Simulation summary

Compound	Space group	System	Functional	Theoretical lowest direct band-gap energy E_dir [eV]	observed
NaAlSiO₄	I-4	-	DFT (PBEsol)	4.881	-
Ga₃AlP₃As	Pmm2	-	RS-DDH	2.120	-
PbCO₃ (lead carbonate)	Pmmn	at 4 GPa	revPBE0	6.128	PbCO3 (Pnma) at ambient pressure: band gap = 4.4 eV
Ba2HfZrF12	C222	+0.5% biaxial strain in the (100) plane	r2SCAN meta-GGA	7.164	-
hcp argon	P6₃/mmc	-	GW (G₀W₀@r2SCAN)	13.61	Ar (solid, Fm-3m): band gap = 14.16 eV
C₂H₈ClN₅O	P-1	at 6 GPa	r2SCAN+rVV10	4.523	-
SnGe₂C₃Si₂	P1	biaxial ε∥ = -1.2%, (001) plane	r2SCAN0	1.424	-
La₂Y₃LuO₉	P3m1	-	DFT (PBEsol)	3.964	-
Sn₂PtS₆	P-3m1	-	HSE06 hybrid DFT	2.367	-
Ge2S3H2	R-3	at 4.5 GPa	DFT-LDA	1.972	-
BaCdTiSe₄	P2₁/m	-	M06-2X	4.979	-
Ba₃RhC₃N₃	P6₃/m	-	DFT-LDA	1.211	-
Hf₂Ag₂ZnF₁₄	C2/m	at 5 GPa	r2SCAN meta-GGA	0.929	-
orthorhombic-I ZrO2	Pbca	-0.8% biaxial strain in the (001) plane	HSE06 hybrid DFT	5.545	unstrained ZrO2 (monoclinic, P21/c): smallest direct gap = 5.3 eV (electron energy loss spectroscopy)
Ba₂GeTe₃	P-3m1	-	DFT-LDA	1.228	-
C₆H₄S₄	P-1	-	r2SCAN+D3(BJ)	1.849	-